Computed values

Ca3Ag2ZnPb3 (P-6m2) by PBEsol -> net moment 0.00 μB/atom
Li4Ni3Zn3 (R3m) by r2SCAN -> density 5.49 g/cm³, energy above competing phases 39 meV/atom, cohesive energy 2.59 eV/atom, states at Fermi level 0.39 per eV per atom
LiCaAl4 (F-43m) by r2SCAN -> energy of formation -0.19 eV/atom
Sr2MgMoO6 (Fm-3m) by r2SCAN -> volume 12.3 Å³/atom; vs experiment: Sr2MgMoO6 (P-1): volume = 12.27 Å³/atom (diffraction)
LiInTiS4 (Imma) by r2SCAN -> net moment 0.00 μB/atom
DyRhBi (F-43m) by PBEsol -> energy of formation -0.76 eV/atom
PbClF (P-62m) by HSE06 -> net moment 0.00 μB/atom
LuB2C2 (P4/mbm) by r²SCAN, for the best-conducting or the mean polarisation -> energy of the lowest plasmon for the best-conducting or the mean polarisation 20.57 eV
Tl2HgS2 (P21/c) by r2SCAN -> density 7.51 g/cm³, energy above competing phases 13 meV/atom, cohesive energy 2.46 eV/atom
Cd3Ge4Te7 (R3) by r²SCAN+rVV10 -> volume 27.3 Å³/atom
Ag3P16I3 (Pmn21) by r2SCAN -> net moment 0.00 μB/atom
HoScB4 (Pbam) by r2SCAN -> density 6.21 g/cm³, energy above competing phases 165 meV/atom, states at Fermi level 0.28 per eV per atom
HfReBeB (Amm2) by r2SCAN -> density 13.67 g/cm³, cohesive energy 6.58 eV/atom, states at Fermi level 0.094 per eV per atom
LaReH9 (P-6m2) by PBEsol (remark: the magnetic order is undecided) -> largest atomic moment 0.09 μB, magnetisation 0.07 T, size of the spin polarisation at Fermi level 7 %
RbNa3Mg4F12 (Cmcm) by r2SCAN -> net moment 0.00 μB/atom
cubic Laves phase SrPd2 by r2SCAN -> phonon-limited resistivity at 300 K along the best direction in r2SCAN 18.85 μΩ cm, ratio of the highest to the lowest resistivity by direction in r2SCAN 1, phonon-limited resistivity at 77 K by Ziman's formula in r2SCAN 3.74 μΩ cm, rise of the phonon-limited resistivity with temperature at 300 K in r2SCAN 0.35 % per K, Drude lifetime of the electrons at 300 K in r2SCAN 31.3 fs, plasma energy in r2SCAN 2.88 eV